Simulation summary

Formula  Space group  System  Functional  Remark  Lattice thermal conductivity in its best direction at 300 K by the Boltzmann equation in HSE06 [W/(m K)]  Mean lattice thermal conductivity with one isotope of each element at 300 K by the Boltzmann equation in HSE06 [W/(m K)]  Lattice thermal conductivity along a at 300 K by the Boltzmann equation in HSE06 [W/(m K)]  Lattice thermal conductivity along b at 300 K by the Boltzmann equation in HSE06 [W/(m K)]  Lattice thermal conductivity along c at 300 K by the Boltzmann equation in HSE06 [W/(m K)]  experimental value
iron orthosilicate  #62  temperature: 300  DFT-HSE06  without scattering by spins, k-mesh untested  4.59  3.68  4.49  1.89  4.59  thermal conductivity = 3 W/(m K) (polycrystal, 94% dense, 295 K, quoted from Takeda et al.), thermal conductivity = 3 W/(m K) (fayalite, 293 K)